We ran r2SCAN+U on CsMnF$_4$ (P$\bar{6}$2m, no. 189) and found that its magnetic moment per atom is 0.0 μB per atom. When MgZn2-type UNi$_2$ is calculated with DFT-r2SCAN, the volume per atom is 14 Å³ per atom. Experimentally, UNi2 (P63/mmc) has a volume of 14.69 Å³/atom (diffraction). When Rb$_2$KAlF$_6$ (I4/m, no. 87) is calculated with DFT-PBE, the formation energy from the elements is -3.2 eV atom⁻¹. When W$_3$FeB$_4$ (Pmm2, no. 25) is calculated with DFT-r2SCAN, the site magnetic moment (max.) is 2.42 μB, the volume magnetization μ$_{0M}$ is 0.00 T, the magnitude of the spin polarization at the Fermi level is 0.0 % and the energy by which FM order is favored over the best competing order is -16 meV per magnetic atom. We ran derived from the RPA on formation and cohesion (on PBEsol's orbitals) on Be$_2$PN$_3$ (Cc, no. 9) and found that its random-phase approximation (RPA) formation energy E$_f$ normalized per N atom is -2.15 eV. When Mn$_3$Ir$_4$ (Cmcm, no. 63) is calculated with DFT-r2SCAN, the crystal density is 16.17 g/cc, the energy relative to competing phases is 12 meV atom⁻¹, the cohesion energy is 5.85 eV atom⁻¹ and the DOS(E$_F$) is 0.58 per eV per atom. We ran r2SCAN+rVV10 on chalcopyrite copper gallium sulfide and found that its calculated hydrostatic band-gap deformation potential (∂E$_g$/∂ ln V) is -5.51 eV, its hydrostatic pressure coefficient of E$_g$ is 61.6 meV per GPa and its calculated hydrostatic deformation potential of the lowest direct gap (dE_g^dir/dlnV) is -5.51 eV. When cesium hexafluoromanganate(IV) (Fm$\bar{3}$m, no. 225) is calculated with DFT-r2SCAN, the site magnetic moment (max.) is 2.44 μB, the volume magnetization μ$_{0M}$ is 0.20 T and the energy by which FM order is favored over the best competing order is 0.0 meV per magnetic atom. We ran DFT-r2SCAN on boron phosphate (P$\bar{4}$3n, no. 218) and found that its calculated bandgap energy is 7.7 eV. We ran DFT-r2SCAN on Rb$_2$Fe$_4$O$_7$ (P$\bar{3}$1m, no. 162) and found that its magnetic moment per atom is 0.0 μB per atom. We ran DFT-r2SCAN on RbCo$_4$O$_8$ (P$\bar{1}$, no. 2) (remark: the magnetic order is undecided) and found that its magnetic moment per atom is 0.0 μB per atom. When Cs$_3$CoI$_5$ (P$\bar{4}$3m, no. 215) is calculated with DFT-PBE, the site magnetic moment (max.) is 2.31 μB, the volume magnetization μ$_{0M}$ is 0.07 T and the energy by which FM order is favored over the best competing order is 0.0 meV per magnetic atom. When LiAlC (Pnma, no. 62) is calculated with DD-r2SCANH, the energy by which the lowest direct gap exceeds the band gap with the DD-r2SCANH functional is 0.00 eV. We ran mBJ on Cs$_2$PtI$_4$Cl$_2$ (I4/mmm, no. 139) and found that its calculated mBJ band gap indirectness (E$_{dir}$ − E$_g$) is 0.27 eV. We ran DFT-r2SCAN on Eu$_2$(CN$_2$)F$_2$ (I4/mmm, no. 139) and found that its crystal density is 6.08 g/cc, its energy relative to competing phases is 33 meV atom⁻¹, its cohesion energy is 5.58 eV atom⁻¹ and its DOS(E$_F$) is 0.24 per eV per atom. When NaLi$_4$NBr$_2$ (R$\bar{3}$m, no. 166) is calculated with the RPA on the volume (on PBEsol's orbitals), the V$_{RPA}$ is 16.33 Å³ per atom. We ran r2SCAN+rVV10 on RbSrBr3 (Pnma) and found that its magnetic moment per atom is 0.0 μB per atom. We ran r2SCAN+rVV10 on NaMnF$_4$ (P2$_1$/c, no. 14) and found that its volume per atom is 13 Å³ per atom. In experiments on it, the volume is 12.78 Å³/atom (diffraction). When Pb(SeO$_3$)$_2$ (P2$_1$/c, no. 14) is calculated with DFT-r2SCAN, the crystal density is 5.26 g/cc, the energy relative to competing phases is 94 meV atom⁻¹ and the cohesion energy is 3.61 eV atom⁻¹. Experimentally, Pb(SeO3)2 (monoclinic) has a density of 5.461 g/cm³ (X-ray diffraction). When antiperovskite Fe$_3$PtN is calculated with DFT-r2SCAN, the volume per atom is 11 Å³ per atom. We ran DFT-HSE06 on K$_2$AgAuI$_6$ (C2/m, no. 12) and found that its calculated bandgap energy is 1.1 eV. We ran DFT-r2SCAN on TiMn (Pm$\bar{3}$m, no. 221) (remark: the magnetic order is undecided) and found that its site magnetic moment (max.) is 2.53 μB, its volume magnetization μ$_{0M}$ is 0.40 T, its magnitude of the spin polarization at the Fermi level is 76 % and its energy by which FM order is favored over the best competing order is 0.4 meV per magnetic atom. We ran r2SCANh on Lu2MgHfO6 (P21/c) and found that its magnetic moment per atom is 0.0 μB per atom. When nickel trifluoride (P312, no. 149) (double counting: following, kelvin: 600) is calculated with PBEsol+DMFT at 600 K with no U on the anions, paramagnetic, the PM-state E$_{gap}$ (DMFT) is 1.3 eV, the largest long-lived local moment of the paramagnet along a single axis from dynamical mean-field theory is 1.8 μB and the largest instantaneous local magnetic moment along one axis from DMFT is 1.84 μB. We ran r2SCAN+rVV10 on Ca(OH)$_2$·H$_2$O (C2/m, no. 12) and found that its volume per atom is 9 Å³ per atom. We ran DFT-r2SCAN on Mn$_4$Ni$_2$In (P4/mmm, no. 123) and found that its volume per atom is 15 Å³ per atom. We ran DFT-r2SCAN on HfNi$_4$Ga$_3$ (Im$\bar{3}$m, no. 229) and found that its elastic shear modulus is 52 GPa and its tensile modulus is 141 GPa. When KAuS (Cmcm, no. 63) is calculated with HSE06 with spin-orbit coupling, the calculated bandgap energy is 2.8 eV. We ran DFT-HSE06 on t-barium tetrafluorostannate and found that its calculated min. direct gap is 4.62 eV. When Ca$_2$Ru$_2$O$_7$ (Fd$\bar{3}$m, no. 227) is calculated with a test of r2SCAN's magnetic order (no splitting calculated), the mean altermagnetic spin-splitting energy calculated with the HSE06 hybrid functional is 0.000 eV. When Rb$_3$Y$_2$Ta$_3$O$_{12}$ (Cm, no. 8) is calculated with DFT-r2SCAN, the magnetic moment per atom is 0.0 μB per atom. When BaHS(OH) (Pnma) is calculated with r2SCAN+rVV10, the formation energy from the elements is -1.6 eV atom⁻¹.